Calculated properties

Compound, Space group, System, Functional, Remark, Result, expt.
Ta6AlGe, "Pm-3, cubic", "silicon substitutional on aluminum (Si_Al), on 1 of 4 sublattice sites", r2SCAN, -, mean density of states in a window of roughly ±0.4 eV centred on EF 0.960 states/eV per atom, -
SrMgCu10, Pmmm, -, r2SCAN, -, mean density of states in a window of roughly ±0.4 eV centred on EF 0.320 states/eV per atom, -
InGa2Sn, P4/nmm, "(100) surface, 7.4 Å film", r2SCAN, -, E_vac − EF 4.05 eV, -
PtS2, Pbca, "sheet, 2 layers", HSE06, -, calculated lowest direct band-gap energy E_dir 2.781 eV, -
HgZn2S3, Pmm2, "neutral S vacancy (site 3 of 4), 48-atom cell", r2SCAN, -, average displacement of first-nearest-neighbor atoms away from the defect site -0.212 Å; maximum atomic displacement in the host lattice 0.817 Å, -
Ti2CSn, "C2/m, monoclinic", -, HSE12s, -, mean density of states in a window of roughly ±0.4 eV centred on EF 0.484 states/eV per atom; VRH shear modulus G 70.12 GPa; VRH-averaged elastic modulus E 181.7 GPa; Voigt-Reuss-Hill Poisson ratio ν_VRH 0.295; vL (polycrystal) 6.163 km s⁻¹; aggregate shear-wave velocity VS 3.321 km s⁻¹, "Ti2CSn (P63/mmc): shear modulus = 83.9 GPa, Young's modulus = 207.4 GPa, Poisson's ratio = 0.24"
Al2BiSbO8, "Cmmm, orthorhombic", "(010) face, t_film = 9.8 Å", TASK, -, calculated band-gap energy 1.50 eV, -
Mg3ZrCu4, "R-3m, rhombohedral", "neutral magnesium vacancy (V_Mg) (8-fold site), 32 atoms per supercell", r2SCAN, -, average displacement of first-nearest-neighbor atoms away from the defect site -0.083 Å; maximum atomic displacement in the host lattice 0.158 Å, -
rhombohedral Bi, -, "substitutional antimony impurity (Sb_Bi), on 1 of 32 sublattice sites", LDA, -, substitution energy 0.03 eV, -
Cs2CaSe2, "C2/c, monoclinic", "sulfur substitutional on selenium (S_Se), on 1 of 12 sublattice sites", HSE06, -, a-axis lattice constant 10.89 Å; b 14.30 Å; c 7.360 Å; mean distance between the dopant and its 2 nearest neighbours 2.711 Å; ΔV/V (per-atom volumes) -0.839 %, -
ScAuZnAl, "F-43m, cubic", "(110) face, t_film = 6.8 Å", r2SCAN, -, specific surface energy 1.16 J/m2, -
Ca2CdSbBi, "Cmc21, orthorhombic", "neutral antisite antimony on the cadmium sublattice (Sb_Cd), 30 atoms per supercell", rev-vdW-DF2, -, calculated occupied-unoccupied gap 0.000 eV, -
Sr4In2Ga, -, "thin film exposing the (10-11) face, around 14 Å in thickness, indices relative to the ordered structure's axes, outermost Sr exchanged for La", HSE06, -, E_vac − EF 2.95 eV, -
Ba2Ga3Sn5, P-4m2, -, PBEsol, -, mean density of states in a window of roughly ±0.4 eV centred on EF 0.446 states/eV per atom, -
BeZnS2, "Pmc21, orthorhombic", "(010) face, t_film = 12.5 Å", r2SCAN, -, specific surface energy 0.60 J/m2, -
CuFeCoSnGe, Pmma, -, PET-OMat-S (machine-learned potential), -, E_f -0.04 eV/atom, -
Fe3Ga, "Pm-3n, cubic", -, r2SCAN, -, mean density of states in a window of roughly ±0.4 eV centred on EF 0.573 states/eV per atom; spin polarization near the Fermi level -33.29 %; maximum atom-resolved spin moment 2.737 Bohr magnetons, "Fe3Ga (Fm-3m): ordered moment = 2.18 μB (for Fe, 298 K, site D)"
Ti2VC, "P63/mmc, hexagonal", "(11-20) face, t_film = 4.4 Å", AM05, -, E_vac − EF 2.99 eV, -
ScCu3Ga2, "P63/mmc, hexagonal", -, r2SCAN, -, mean density of states in a window of roughly ±0.4 eV centred on EF 0.346 states/eV per atom, -
Zn3Cd2S4Se, P1, -, r2SCAN, -, directionally averaged hole effective mass (harmonic mean) 0.359 m_0; mixing enthalpy with respect to I-4 Cd5S4Se and I-4 Zn5S4Se 8.100 meV atom⁻¹, -
Na3Ba3SbBi2, P-62m, -, MACE-MPA-0 (machine-learned potential), -, E_f -0.79 eV/atom, -
ordered CdSe0.8Te0.2, "I-4, tetragonal", "neutral selenium vacancy (V_Se), 30-atom supercell, referenced to the pure elements", PBEsol, -, ΔEf 2.69 eV, -
MgZrTiO5, "Cmc21, orthorhombic", -, GW (G₀W₀@HSE06), -, calculated maximum bandgap in the neighbourhood of the Fermi energy 5.982 eV; calculated occupied-unoccupied gap 5.982 eV, -
TiV2Si6, "C222, orthorhombic", "(001) face, t_film = 6.4 Å", HSE06, doubtful: it includes the strain energy of another functional's geometry, specific surface energy 2.08 J/m2, -